Simulation summary

## PbZnTe2 [#166]
DFT (PBE) results
volume: 29.3 Å³/atom

## Ru2Co2NiSi10 [Cm], +2% biaxial strain in the (001) plane
MACE-MPA-0 (machine-learned potential) results
volume: 14.0 Å³/atom

## hexagonal Ni2In [#194], at 4 GPa
PET-OMAD-S (machine-learned potential) results
volume: 13.1 Å³/atom
lab value: Ni2In (P63/mmc) at ambient pressure: volume 12.97 Å³/atom (diffraction)

## GaAl2AsSb2 [#44], at 6 GPa
DFT (PBEsol) results
volume: 24.7 Å³/atom

## In3GaSe4 [#97]
PET-OMAD-S (machine-learned potential) results
volume: 25.3 Å³/atom

## YScAl2N4 [#5]
DFT (PBEsol) results
volume: 10.7 Å³/atom

## PbPSe3 [#14]
PET-OMAD-S (machine-learned potential) results
volume: 25.3 Å³/atom

## Ca2HfRuO6 [#123]
DFT (PBE) results
volume: 12.9 Å³/atom

## PbSnO3 [P4mm]
r2SCAN meta-GGA results
volume: 13.7 Å³/atom
lab value: PbSnO3 (Fd-3m): volume 15.39 Å³/atom (diffraction)

## L12 AgPt3 [Pm-3m]
MACE-MPA-0 (machine-learned potential) results
volume: 15.9 Å³/atom
lab value: volume 14.83 Å³/atom (diffraction)

## Au2Ag4Cl5Br [P3m1]
DFT (PBE) results
volume: 28.0 Å³/atom

## spinel CdCr2Se4 [#227]
r2SCAN meta-GGA results
volume: 22.6 Å³/atom
lab value: volume 22.07 Å³/atom (diffraction)

## 1T-PtSe2 [P-3m1], -1.5% biaxial strain in the (0001) plane
PBE+D3(BJ) results
volume: 19.6 Å³/atom
lab value: unstrained PtSe2 (P-3m1): volume 20.18 Å³/atom (diffraction)

## tetragonal BiOBr [P4/nmm]
RPBE+D3 results
volume: 21.9 Å³/atom
lab value: volume 20.64 Å³/atom (diffraction)

## SnGeHf2O8 [#35]
SevenNet-0+D3(BJ) (machine-learned potential) results
volume: 11.8 Å³/atom

## Sn3Si7C2 [#156]
PET-OMAD-S (machine-learned potential) results
volume: 20.8 Å³/atom

## Na4AgAlSn2 [#12]
DFT (PBEsol) results
volume: 26.0 Å³/atom

## rhombohedral Bi2Te3
PET-OMat-S (machine-learned potential) results
volume: 35.8 Å³/atom
lab value: volume 33.95 Å³/atom (diffraction)

## Nb2CN [#12], +3% uniaxial strain along [100]
r2SCAN meta-GGA results
volume: 11.3 Å³/atom

## Mg2Zn3S4Se [R3m]
PET-OMAD-S (machine-learned potential) results
volume: 21.2 Å³/atom

## MgCdSn2Se4 [#65], +0.8% uniaxial strain along [001]
SevenNet-l3i5 (machine-learned potential) results
volume: 25.0 Å³/atom

## LaTiO2S [#123]
PET-OMAD-S (machine-learned potential) results
volume: 15.0 Å³/atom

## LuTaSe4 [P-4m2]
revPBE results
volume: 24.7 Å³/atom

## Pt
vdW-DF-C09 results
volume: 15.1 Å³/atom
lab value: volume 15.08 Å³/atom (diffraction)

## IrMoO5 [#38], -2.4% biaxial strain in the (001) plane
DFT-LDA results
volume: 12.2 Å³/atom

## CoPtNi2Si4 [Pm], -2% biaxial strain in the (001) plane
GFN1-xTB (tight binding) results
remark: doubtful: it relaxed to a cell whose proportions differ from the given one's by over 8%
volume: 13.7 Å³/atom

## Cd2TeSe [#115], -2.4% biaxial strain in the (110) plane
PET-OMat-S (machine-learned potential) results
volume: 32.5 Å³/atom

## BaLiAgGeSe4 [#82], +2% uniaxial strain along [001]
r2SCAN meta-GGA results
volume: 26.6 Å³/atom

## GaSc2N3 [#164]
DFT (PBE) results
volume: 10.9 Å³/atom

## TiWS3Se [P3m1]
DFT-LDA results
volume: 17.9 Å³/atom

## HfSiC2 [P3m1], -0.5% biaxial strain in the (11-20) plane
DFT (PBE) results
volume: 13.2 Å³/atom

## CoFeN2 [#115]
PET-OMat-S (machine-learned potential) results
volume: 9.5 Å³/atom